{"compound": "Li₂SiSeS₂", "space_group": "Cc", "method": "HSE06 hybrid DFT", "highest zone-centre vibration of the computed cell [cm⁻¹]": 592.4, "energy of mixing from Li2SiSe3 and Li2SiS3 in the Cc structure [meV/atom]": -10.40}
{"compound": "intermetallic ZrAuIn", "space_group": "F4̄3m", "system": "-1.5% (111) biaxial strain", "method": "DFT-LDA", "energy relative to the unstrained cell [meV/atom]": 7.979, "mean in-plane stress, positive in tension [GPa]": -3.765}
{"compound": "KLaSSe", "space_group": "R3m", "method": "HSE06 hybrid DFT", "electron effective mass [electron masses]": 0.60}
{"compound": "ordered Mg₀.₂₅Zn₀.₇₅S", "space_group": "P4̄3m", "system": "-4.5% (001) biaxial strain, out-of-plane dimension fixed", "method": "GW (G0W0@r2SCAN)", "calculated smallest direct gap [eV]": 4.265, "lab value": "Mg0.25Zn0.75S (alloy, P63mc): band gap = 3.95 eV (film, 300 K, optical transmission)"}
{"compound": "SrNiSiGe₂", "space_group": "Fmm2", "method": "HSE12s", "volume [Å³ per atom]": 18.1}
{"compound": "intermetallic MnFe", "space_group": "P4/mmm", "method": "MEAM (force field)", "volume [Å³ per atom]": 12.1}
{"compound": "zinc-blende AlP", "space_group": "F-43m", "method": "GFN1-xTB (tight binding)", "volume [Å³ per atom]": 21.5}
{"compound": "Ti3Rh2CoAl3", "space_group": "P-62m", "method": "r2SCAN+rVV10", "density of states within about 0.2 eV of the Fermi level [states/eV per atom]": 0.490, "spin polarisation near the Fermi level [%]": 11.92, "largest spin moment on one atom [μB]": 0.755}
{"compound": "AlInSbBi", "space_group": "Pmm2", "method": "DFT-LDA", "formation energy [eV per atom]": 0.00}
{"compound": "magnesium cadmium zinc telluride MgCd₂Zn₃Te₆", "space_group": "P3m1", "method": "HISS+SOC", "calculated smallest direct gap [eV]": 1.849}
{"compound": "barium nickel bromide BaNiBr₆", "space_group": "R3̄m", "method": "rSCAN", "density of states within about 0.2 eV of the Fermi level [states/eV per atom]": 0.322}
{"compound": "ordered Zr₀.₂₅Ti₀.₇₅Te₂", "space_group": "R3̄m", "method": "rVV10", "elastic constant C44 [GPa]": 4.75, "Poisson's ratio (Hill average)": 0.323}
{"compound": "intermetallic MoNiSn", "space_group": "P6₃/mmc", "system": "lattice fixed to that of NbNiSn", "method": "r2SCAN meta-GGA", "mean distance to the nearest neighbour [Å]": 2.665, "mean distance from the Mo site to its 14 nearest neighbours [Å]": 2.927}
{"compound": "Hf2Nb2CN3", "space_group": "P-3m1", "method": "SevenNet-0 (machine-learned potential)", "lowest optical phonon at the zone centre (negative if imaginary) [cm⁻¹]": 79.21}
{"compound": "Mg₃Te₂S", "space_group": "Cc", "system": "1 GPa", "method": "r2SCAN meta-GGA", "calculated smallest direct gap [eV]": 3.044}
{"compound": "Li₃Zr₃Pd₂PtGa₃", "space_group": "Imm2", "method": "DFT (PBEsol)", "shear modulus (Hill average) [GPa]": 66.10, "Young's modulus (Hill average) [GPa]": 169.8, "highest zone-centre vibration of the computed cell [cm⁻¹]": 409.1, "energy of mixing from LiZrPtGa and LiZrPdGa in the F-43m structure [meV/atom]": 0.059, "Poisson's ratio (Hill average)": 0.284, "longitudinal speed of sound in a polycrystal [km/s]": 5.164}